Ag3VO4 (I-42m) | DFT-r2SCAN | volume per atom: 15.2 A^3/atom; vs experiment: Ag3VO4 (C2/c): volume 14.58 Å³/atom (100 K, diffraction)
monoclinic SbS$_{2}$ (C2/m), -1.5% isotropic strain within the (001) plane | rev-vdW-DF2 | volume per atom: 23.2 A^3/atom
CaV2O4 (Fd-3m) | DFT-PBEsol | volume per atom: 11.7 A^3/atom; vs experiment: CaV2O4 (Pnma): volume 10.54 Å³/atom (diffraction)
Ag2CuSn (P3m1) | PET-OMat-S (machine-learned potential) | volume per atom: 18.6 A^3/atom
triclinic Zn$_{3}$P$_{2}$O$_{8}$ (P-1), ε_[010] = -0.75%, uniaxial | r2SCAN+D4 | volume per atom: 11.0 A^3/atom; vs experiment: unstrained Zn3P2O8 (C2/c): volume 12.80 Å³/atom (diffraction)
monoclinic lanthanum carbide (LaC$_{2}$) (C2/m) | PET-OMat-S (machine-learned potential) | volume per atom: 15.6 A^3/atom; vs experiment: LaC2 (I4/mmm): volume 16.95 Å³/atom (diffraction)
trigonal Mn$_{2}$Rh$_{3}$Sb (P-3m1), -3% isotropic strain within the (0001) plane | DFT-PBEsol | volume per atom: 14.1 A^3/atom
tetragonal HfTaCoSi$_{2}$ (I-4m2) | MACE-MPA-0 (machine-learned potential) | volume per atom: 15.4 A^3/atom
monoclinic Au$_{4}$Ag$_{2}$Cd$_{3}$ (C2/m), -0.8% isotropic strain within the (010) plane | r2SCAN+D3(BJ) | volume per atom: 18.2 A^3/atom
NaSrSb (P63/mmc), +0.5% uniaxial strain along [1-100] | TPSSh | volume per atom: 32.2 A^3/atom
triclinic C$_{7}$H$_{3}$ClN$_{2}$O$_{2}$ (P-1), +0.75% isotropic strain within the (001) plane | HSE06+D3 | volume per atom: 12.8 A^3/atom; vs experiment: unstrained C7H3ClN2O2 (P-1): volume 12.91 Å³/atom (294 K, diffraction)
tetragonal CuIn$_{8}$ (I4/mmm), under 2 GPa | SCAN+rVV10 | volume per atom: 22.7 A^3/atom
monoclinic AgAlSTe (C2), ordered variant in C2 | DFT-r2SCAN | volume per atom: 25.4 A^3/atom
V2Cr3 (I4/mmm) | SevenNet-0 (machine-learned potential) | volume per atom: 12.1 A^3/atom
Cr5Ir (P4/mmm) | SCAN+rVV10 (remark: doubtful) | volume per atom: 12.6 A^3/atom
triclinic Cu$_{4}$ZnSn (P-1) | PET-OMat-S (machine-learned potential) | volume per atom: 14.1 A^3/atom